DFT results

Compound	Symmetry	Case	Functional	Volume [Å³/atom]	experiment
B2 ScAg	Pm-3m	-	GGA-PBEsol	19.3	volume 19.86 Å³/atom (diffraction)
orthorhombic ordered Sr1.5Ca1.5AuZn0.5Hg0.5	Amm2, orthorhombic	-1.2% biaxial strain in the (001) plane	PET-OMAD-S (machine-learned potential)	29.5	-
trigonal ordered GaTe0.25Se0.75	P3m1, trigonal	-1.2% uniaxial strain along [11-20]	SevenNet-l3i5+D3(BJ) (machine-learned potential)	26.1	-
trigonal ordered In0.5Al0.25Ga0.25As	P3m1, trigonal	-	GGA-PBEsol	25.5	-
anti-CdCl2-type cesium oxide	-	-	GGA-PBEsol	33.8	volume 33.10 Å³/atom (diffraction)
orthorhombic CoPtSi2	Pmc21, orthorhombic	-	GGA-PBEsol	13.1	-
cubic perovskite lead metastannate	-	at 4 GPa	MACE-MPA-0 (machine-learned potential)	13.6	PbSnO3 (Fd-3m) at ambient pressure: volume 15.39 Å³/atom (diffraction)
orthorhombic ordered Ta0.5Nb0.5As	Imm2, orthorhombic	+1% biaxial strain in the (001) plane	optB88-vdW	18.1	-
orthorhombic YAg2Te2F	Cmmm, orthorhombic	-	PET-MAD-S 1.6 (machine-learned potential)	26.3	-
monoclinic NiCoNa2O3	C2/c, monoclinic	-	PBE+U	12.6	-
β-LiAl	Fd-3m	-	revPBE	16.5	-
tetragonal SnHgSTe	P4/mmm, tetragonal	-	GGA-PBEsol	25.7	-